CdZn3(CN2)4 (space group I-42m) by r2SCAN+rVV10 → calculated E<sub>g</sub> 2.8 eV
monoclinic selenium(IV) oxide (SeO<sub>2</sub>) (space group P2<sub>1</sub>, monoclinic) by r2SCAN+rVV10 → mean atomic volume 15 Å³/atom [expt.: SeO2 (P42/mbc): volume = 14.65 Å³/atom (173 K, diffraction)]
cubic CsIn<sub>3</sub>F<sub>6</sub> (space group Fm-3m, cubic), (211) surface plane by r2SCAN+rVV10 (remark: perhaps lowered by a distortion) → surface energy per unit area 0.1 J/m^2
orthorhombic Li<sub>3</sub>MgHf<sub>12</sub>N<sub>16</sub> (space group Immm, orthorhombic) by r2SCAN, for the best-conducting or the mean polarisation → energy of the lowest-lying plasmon mode for the most conducting or the mean polarization 2.16 eV
triclinic Tl<sub>5</sub>VO<sub>5</sub> (space group P1, triclinic) by r2SCAN+rVV10, at 300 K with vibrations → equilibrium volume at 300 K (r2SCAN + phonons) 20.69 Å³/atom
monoclinic Tl<sub>2</sub>Ti<sub>2</sub>O<sub>7</sub> (space group P2<sub>1</sub>, monoclinic) by r²SCAN → net magnetic moment μ 0.0 μB per atom
rhombohedral HfTa<sub>3</sub>O<sub>6</sub> (space group R-3, rhombohedral), temperature: 300 by r²SCAN → c-axis lattice thermal conductivity at 300 K from the Boltzmann transport equation with r2SCAN 14.15 W/m-K, r2SCAN lattice thermal conductivity to linear CTE ratio κ<sub>L</sub>/α at 300 K 3.80 MW/m
hexagonal Nb<sub>15</sub>Si<sub>4</sub>N<sub>21</sub> (space group P-6m2, hexagonal) by r²SCAN → formation energy per atom -1.3 eV/atom
Al2H3F3 (space group P1) by DD-r2SCANH → calculated E<sub>g</sub> 8.4 eV
triclinic LiNi<sub>7</sub>O<sub>8</sub> (space group P-1, triclinic), double counting: following, bands: r2scan, kelvin: 600 by r2SCAN+DMFT at 600 K, paramagnetic, with an assumed rate for phonons → dc resistivity ρ at T = 600 K (DMFT) 393 μΩ·cm, DFT+DMFT thermopower S(600 K) 63 μV K⁻¹
hexagonal Ba<sub>3</sub>MgTe<sub>2</sub>S<sub>3</sub> (space group P6<sub>3</sub>/mcm, hexagonal) by r2SCAN+rVV10 → calculated E<sub>g</sub> 0.0 eV
SrTa2O6 (space group Amm2) by HSE → calculated smallest valence-to-conduction band separation at the same k-point 4.44 eV [expt.: SrTa2O6 (orthorhombic, Pnma): band gap = 4.4 eV]
Au5Si3 (space group Cmmm), start: r²SCAN by G0W0@r2SCAN → G0W0 electron lifetime at 2 eV 15.3 fs, electron λ<sub>inel</sub> (2 eV, G₀W₀) 8.7 nm, electron λ<sub>inel</sub> (5 eV, G₀W₀) 2.4 nm
YOI (space group P4/nmm) by HSE → calculated smallest valence-to-conduction band separation at the same k-point 4.72 eV, calculated E<sub>g</sub>^SOC 4.18 eV
triclinic Rb<sub>16</sub>Th<sub>8</sub>Se<sub>25</sub> (space group P1, triclinic) by r2SCAN+rVV10 → net magnetic moment μ 0.0 μB per atom
rhombohedral CdSb<sub>2</sub>Br<sub>2</sub> (space group R-3m, rhombohedral), temperature: 900, bands: hse06, carriers: electrons, doping: 19 by r2SCAN's bands fitted to HSE06's (with spin-orbit coupling) → electronic band gap used (HSE06 hybrid functional, spin-orbit effects included) 1.01 eV
CuZn2Te2I (space group P3m1) by HSE → calculated smallest valence-to-conduction band separation at the same k-point 2.21 eV
trigonal Lu<sub>2</sub>PtO<sub>2</sub> (space group P-3m1, trigonal) by HSE → calculated smallest valence-to-conduction band separation at the same k-point 0.61 eV
cubic In<sub>4</sub>Ge<sub>4</sub>O<sub>13</sub>F (space group F-43m, cubic) by r2SCAN+rVV10 → bulk modulus K 215 GPa
monoclinic KCuTe<sub>2</sub>Se<sub>2</sub> (space group P2<sub>1</sub>, monoclinic) by r²SCAN → mean atomic volume 30 Å³/atom
Sb2Te (space group P-3m1), (02-21) surface by r2SCAN+rVV10 → surface energy per unit area 0.3 J/m^2
Sc3Re2GeB2 (space group Fmm2) by r²SCAN → mean atomic volume 15 Å³/atom
orthorhombic InGa<sub>5</sub>N<sub>6</sub> (space group Pmn2<sub>1</sub>, orthorhombic) by HSE → BTE-calculated κ<sub>latt</sub> in the direction of easiest heat flow at 300 K (DFT-HSE06) 98.07 W/m-K
Sc3ZnN (space group Pm-3m) by GGA-PBEsol → modulus of rigidity (G) 86 GPa, Young's modulus of elasticity 205 GPa